Compound & Symmetry & System & Functional & Remark & Result & measured \\
\hline
9R Li & R-3m & - & PBEsol & - & unit cell dimension a 3.054 Å; c-axis lattice parameter 22.73 Å & a = 3.101, c = 22.765 Å (20 K, diffraction) \\
CaSnSiO$_5$ & C2/c, monoclinic & Fe-on-Sn substitution, 1 in every 4 substituted & PBE & - & unit cell dimension a 6.727 Å; b-axis length 8.975 Å; c-axis lattice parameter 7.189 Å; average distance from the dopant site to its 6 nearest neighbors 1.983 Å; ΔV$_{atom}$/V$_{atom}$ -2.475 % & - \\
SnGeSSe & R3m & - & r2SCAN & - & unit cell dimension a 3.981 Å; c-axis lattice parameter 21.56 Å & - \\
ScTaO$_4$ (scandium tantalate) & Cmmm, orthorhombic & P-on-O substitution (next to 1 Sc and 2 Ta), -3% (100) epitaxial strain ({110} in tetragonal indexing), dopant fraction 1/16 & PBEsol & - & unit cell dimension a 6.647 Å; b-axis length 6.659 Å; c-axis lattice parameter 3.019 Å; average distance from the dopant site to its 3 nearest neighbors 2.184 Å; ΔV$_{atom}$/V$_{atom}$ -1.149 % & - \\
beta-silicon nitride & - & Ga-on-Si substitution, 1 in every 12 substituted & PBEsol & - & unit cell dimension a 7.700 Å; c-axis lattice parameter 2.929 Å; average distance from the dopant site to its 4 nearest neighbors 1.871 Å; ΔV$_{atom}$/V$_{atom}$ 2.195 % & - \\
CdHg$_5$S$_5$Se & P3m1, trigonal & Br-on-S substitution (site 3 of 5), 1 in every 15 substituted & PBEsol & - & unit cell dimension a 4.229 Å; c-axis lattice parameter 20.57 Å; average distance from the dopant site to its 4 nearest neighbors 2.977 Å; ΔV$_{atom}$/V$_{atom}$ 2.181 % & - \\
wurtzite magnesium telluride & - & I-on-Te substitution, (0001)-oriented, in-plane biaxial strain of -0.5%, 1 of 18 sites doped & PBE & - & unit cell dimension a 4.585 Å; c-axis lattice parameter 7.587 Å; average distance from the dopant site to its 4 nearest neighbors 3.013 Å; ΔV$_{atom}$/V$_{atom}$ 0.771 % & - \\
HfNi$_2$Sb & P6$_3$/mmc, hexagonal & Nb-on-Hf substitution, x_Nb = 25% & r2SCAN & - & unit cell dimension a 4.164 Å; c-axis lattice parameter 8.176 Å; average distance from the dopant site to its 14 nearest neighbors 2.884 Å; ΔV$_{atom}$/V$_{atom}$ -1.057 % & - \\
Al$_2$NP & P3m1, trigonal & Ga-on-Al substitution (3-fold site), -0.5% biaxial strain in the (0001) plane (indexed on the ordered cell), 1 in 18 & PBEsol & - & unit cell dimension a 3.440 Å; c-axis lattice parameter 5.791 Å; average distance from the dopant site to its 3 nearest neighbors 2.119 Å; ΔV$_{atom}$/V$_{atom}$ 0.131 % & - \\
orthorhombic nickel germanide & Pnma, orthorhombic & - & PBEsol & - & unit cell dimension a 5.316 Å; b-axis length 3.438 Å; c-axis lattice parameter 5.730 Å; ρ 8.330 g/cm3; mean nearest-neighbor separation 2.322 Å; minimum nearest-neighbour distance 2.322 Å & a = 5.4, b = 3.45, c = 5.85 Å (powder, X-ray diffraction, on the paper's own axes) \\
ordered Mg$_{0.4}$Zn$_{0.6}$O & Cm, monoclinic & Al-on-Zn substitution (site 2 of 3), x_Al = 16.7% & PBEsol & - & unit cell dimension a 10.66 Å; b-axis length 3.236 Å; c-axis lattice parameter 7.905 Å; average distance from the dopant site to its 4 nearest neighbors 1.803 Å; ΔV$_{atom}$/V$_{atom}$ 0.097 % & - \\
ScTaMo$_4$ & F-43m, cubic & W-on-Mo substitution, x_W = 25% & PBE & - & unit cell dimension a 7.515 Å; average distance from the dopant site to its 6 nearest neighbors 2.665 Å; ΔV$_{atom}$/V$_{atom}$ 0.532 % & - \\
Te$_5$Se & C2, monoclinic & - & PBE & - & unit cell dimension a 13.85 Å; b-axis length 4.547 Å; c-axis lattice parameter 7.701 Å; ρ 5.860 g/cm3; mean nearest-neighbor separation 2.776 Å; lattice parameter β (conventional cell) 123.1 ° & - \\
MgZn4O5 & I4/mmm & Cu substituting for Zn (site 2 of 2), 1 in 20 & r2SCAN & - & unit cell dimension a 2.996 Å; c-axis lattice parameter 21.46 Å; average distance from the dopant site to its 6 nearest neighbors 2.132 Å; ΔV$_{atom}$/V$_{atom}$ -0.081 % & - \\
Al$_3$As$_2$Sb & P3m1, trigonal & P-on-Sb substitution, 1 in every 4 substituted & PBEsol & - & unit cell dimension a 4.088 Å; c-axis lattice parameter 10.00 Å; average distance from the dopant site to its 4 nearest neighbors 2.390 Å; ΔV$_{atom}$/V$_{atom}$ -3.094 % & - \\
Ga$_{2}$InAlSb$_{4}$ & Pm & - & PBEsol & - & unit cell dimension a 7.244 Å; b-axis length 4.388 Å; c-axis lattice parameter 7.605 Å; ρ 5.277 g/cm3; mean nearest-neighbor separation 2.672 Å; lattice parameter β (conventional cell) 90.02 ° & - \\
Si$_2$CGe & P-4m2, tetragonal & - & PBEsol & - & unit cell dimension a 3.484 Å; c-axis lattice parameter 9.949 Å & - \\
PtNi$_3$Al$_4$ & P4/mmm, tetragonal & - & PBE & - & unit cell dimension a 5.896 Å; c-axis lattice parameter 2.945 Å & - \\
zinc-blende cadmium selenide & F-43m, cubic & - & PBE & - & unit cell dimension a 6.202 Å; ρ 5.330 g/cm3; mean nearest-neighbor separation 2.685 Å; average distance between Se and its 4 nearest neighbours 2.685 Å & a = 6.052 Å (cubic), density = 5.74 g/cm³ (zincblende, 300 K) \\
CuSe2 & Pnnm & - & PBEsol & - & unit cell dimension a 4.976 Å; b-axis length 6.117 Å; c-axis lattice parameter 3.731 Å; ρ 6.477 g/cm3; mean nearest-neighbor separation 2.417 Å; minimum nearest-neighbour distance 2.362 Å & a = 5.103, b = 6.292, c = 3.812 Å (diffraction, on the paper's own axes) \\
InGa$_3$Al$_2$N$_6$ & P3m1, trigonal & Sn-on-Al substitution (site 2 of 2), 1 in every 6 substituted & PBEsol & - & unit cell dimension a 3.230 Å; c-axis lattice parameter 15.93 Å; average distance from the dopant site to its 4 nearest neighbors 2.094 Å; ΔV$_{atom}$/V$_{atom}$ 2.413 % & - \\
Hf$_2$PtS$_2$Se$_4$ & P3m1, trigonal & Bi-on-Pt substitution, 1 in every 4 substituted & rev-vdW-DF2 & - & unit cell dimension a 3.704 Å; c-axis lattice parameter 17.78 Å; average distance from the dopant site to its 6 nearest neighbors 2.765 Å; ΔV$_{atom}$/V$_{atom}$ 3.113 % & - \\
Hf7TiC4N4 & Pmm2 & Zr substituting for Hf (site 5 of 5), 1 in 14 & PBE & - & unit cell dimension a 3.238 Å; b-axis length 9.083 Å; c-axis lattice parameter 6.484 Å; average distance from the dopant site to its 6 nearest neighbors 2.296 Å; ΔV$_{atom}$/V$_{atom}$ 0.258 % & - \\
LaY$_2$AlO$_6$ & R3, rhombohedral & - & r2SCAN & - & unit cell dimension a 5.637 Å; c-axis lattice parameter 14.77 Å & - \\
RuMnO4 & Cmmm & Cl substituting for O (next to 1 Mn and 2 Ru), 12.5% Cl & PBEsol & doubtful & unit cell dimension a 6.283 Å; b-axis length 6.867 Å; c-axis lattice parameter 2.925 Å; average distance from the dopant site to its 3 nearest neighbors 2.256 Å; ΔV$_{atom}$/V$_{atom}$ 8.277 % & - \\
TiSnO$_4$ & Cmmm, orthorhombic & - & PBE & - & unit cell dimension a 6.703 Å; b-axis length 6.728 Å; c-axis lattice parameter 3.095 Å; ρ 5.487 g/cm3; mean nearest-neighbor separation 2.000 Å; minimum nearest-neighbour distance 1.987 Å & - \\
MoSTe & - & Br substituting for Te in a sheet, 1 in 12 & PBEsol & - & unit cell dimension a 3.302 Å; thickness d from the bottommost to the topmost atom 3.420 Å; average distance from the dopant site to its 3 nearest neighbors 2.588 Å; change in the in-plane area per atom -0.747 % & - \\
ordered Mg$_{0.5}$Zn$_{0.5}$O & Pmn2$_1$, orthorhombic & N-on-O substitution (next to 1 Mg and 3 Zn), 6.25% N doping, +1% biaxial strain in the (001) plane ({100} in the parent tetragonal cell) & PBEsol & - & unit cell dimension a 3.301 Å; b-axis length 5.527 Å; c-axis lattice parameter 5.461 Å; average distance from the dopant site to its 4 nearest neighbors 1.987 Å; ΔV$_{atom}$/V$_{atom}$ 0.145 % & - \\
AuAg$_2$ & Cm, monoclinic & - & PBEsol & - & unit cell dimension a 14.83 Å; b-axis length 2.878 Å; c-axis lattice parameter 10.65 Å & - \\
Ca$_2$Au$_2$Pb & P4/mbm, tetragonal & Bi-on-Pb substitution, 1 in every 6 substituted & PBEsol & - & unit cell dimension a 7.953 Å; c-axis lattice parameter 3.844 Å; average distance from the dopant site to its 14 nearest neighbors 3.485 Å; ΔV$_{atom}$/V$_{atom}$ 0.258 % & - \\
Hf$_2$Al$_3$ & Fdd2, orthorhombic & - & r2SCAN & - & unit cell dimension a 9.479 Å; b-axis length 13.74 Å; c-axis lattice parameter 5.494 Å; ρ 8.127 g/cm3; mean nearest-neighbor separation 2.709 Å; minimum nearest-neighbour distance 2.627 Å & a = 9.529, b = 13.763, c = 5.522 Å (on the paper's own axes), density = 8.036 g/cm³ (X-ray) \\
PdSi (palladium monosilicide) & P2$_1$3, cubic & As-on-Si substitution, 1 in every 16 substituted & r2SCAN & - & unit cell dimension a 4.864 Å; average distance from the dopant site to its 13 nearest neighbors 2.863 Å; ΔV$_{atom}$/V$_{atom}$ 1.183 % & - \\